DFT results

TaBaNO2 [Imma] by r²SCAN -> average volume per atom 13.9 Å3/atom
TlAsP2S6 [P2_1] by MACE-MPA-0 (machine-learned potential) -> average volume per atom 26.4 Å3/atom
GaAlP2 [P3m1] by HSE -> average volume per atom 20.5 Å3/atom
Mg3Hg2Se5 [I-4m2], +0.75% biaxial strain in the (001) plane by MACE-MPA-0 (machine-learned potential) -> average volume per atom 28.8 Å3/atom
Sn2Hg2S3Te [Cm] by OFR2 -> average volume per atom 25.0 Å3/atom
Cu2ZnSiS4 [Pc], -1% uniaxial strain along [100] by GGA-PBEsol -> average volume per atom 17.5 Å3/atom [expt.: unstrained Cu2ZnSiS4 (Pmn21): volume 18.26 Å³/atom (296 K, diffraction)]
Fr2PtH4 [I4/mmm] by PET-MAD-S 1.6 (machine-learned potential) -> average volume per atom 27.5 Å3/atom
Hg2CdTe3 [F222] by PET-OMAD-S (machine-learned potential) -> average volume per atom 26.6 Å3/atom
In3GaTe4 [Pmmm], -1.6% uniaxial strain along [010] by r²SCAN -> average volume per atom 28.9 Å3/atom
Rh3Mn2Ge [P-3m1], under an applied pressure of 6 GPa by r²SCAN -> average volume per atom 13.4 Å3/atom
pyrite-type GeN2 [Pa-3], (001) biaxial strain, ε = +0.5% by GGA-PBEsol -> average volume per atom 8.6 Å3/atom
ordered Si0.125Ge0.875 [P-4m2], under an applied pressure of 1.5 GPa by Tersoff (force field) -> average volume per atom 21.9 Å3/atom
famatinite Cu3SbS4, +1% strain applied along the [001] axis by GGA-PBEsol -> average volume per atom 19.0 Å3/atom [expt.: unstrained Cu3SbS4 (I-42m): volume 19.55 Å³/atom (diffraction)]
C17H22B10 [P-1], at 2 GPa by HSE06+D3 -> average volume per atom 8.1 Å3/atom [expt.: C17H22B10 (P-1) at ambient pressure: volume 9.63 Å³/atom (293 K, diffraction)]
SrCaCo2In8 [Pmm2] by r²SCAN -> average volume per atom 22.8 Å3/atom
ordered SnSe0.5Te0.5 [Pmn2_1] by rev-vdW-DF2 -> average volume per atom 29.8 Å3/atom
Cu3Ni4Co [P2/m], (001) biaxial strain, ε = -1% by GGA-PBEsol -> average volume per atom 10.6 Å3/atom
C5H9NO3S [P1], under an applied pressure of 4.5 GPa by PET-OMat-S+D3(BJ) (machine-learned potential) -> average volume per atom 7.6 Å3/atom [expt.: C5H9NO3S (P1) at ambient pressure: volume 9.70 Å³/atom (298 K, diffraction)]
C4H6O2 [P2_1/c], under an applied pressure of 1.5 GPa by r2SCAN+D3(BJ) (remark: doubtful: the cell isn't fully relaxed) -> average volume per atom 7.6 Å3/atom [expt.: C4H6O2 (P21/c) at ambient pressure: volume 8.96 Å³/atom (180 K, diffraction)]
Lu [P63/mmc], -1.5% uniaxial strain along [11-20] by vdW-DF2 -> average volume per atom 29.9 Å3/atom [expt.: unstrained Lu (P63/mmc): volume 29.50 Å³/atom (diffraction)]
C17Fe5PdO16 [P-1] by r2SCAN+rVV10 -> average volume per atom 14.0 Å3/atom
VTiTaC3 [Imm2] by PET-OMat-S (machine-learned potential) -> average volume per atom 10.2 Å3/atom
chalcopyrite CdSiAs2 [I-42d], (100) biaxial strain, ε = -1.5% by HSE -> average volume per atom 23.6 Å3/atom
Cu2Ni5Ti [I4/mmm], (001) biaxial strain, ε = +0.8% by r²SCAN -> average volume per atom 11.2 Å3/atom
TiNb15 [Pm-3m], +1.6% biaxial strain in the (110) plane by GGA-PBEsol -> average volume per atom 17.6 Å3/atom
Zn2Cd3Se4Te [R3m] by PET-OMAD-S+D3(BJ) (machine-learned potential) -> average volume per atom 26.0 Å3/atom
D019 Mn3Ga [P63/mmc] by HSE12s (remark: doubtful) -> average volume per atom 17.7 Å3/atom
argyrodite Li6PO5Br, (001) biaxial strain, ε = +0.5% by GGA-PBEsol -> average volume per atom 11.0 Å3/atom
Al3Ni3Co2 [Amm2], under an applied pressure of 7.5 GPa by GGA-PBEsol -> average volume per atom 10.8 Å3/atom
Mo3Nb5 [P4/mmm] by SevenNet-0 (machine-learned potential) -> average volume per atom 17.4 Å3/atom
Ni7Mn [Fm-3m], under an applied pressure of 4 GPa by MACE-MPA-0 (machine-learned potential) -> average volume per atom 11.0 Å3/atom
C6H9N5Pd [P-1] by HSE06+D3(BJ) -> average volume per atom 9.8 Å3/atom [expt.: volume 10.02 Å³/atom (150 K, diffraction)]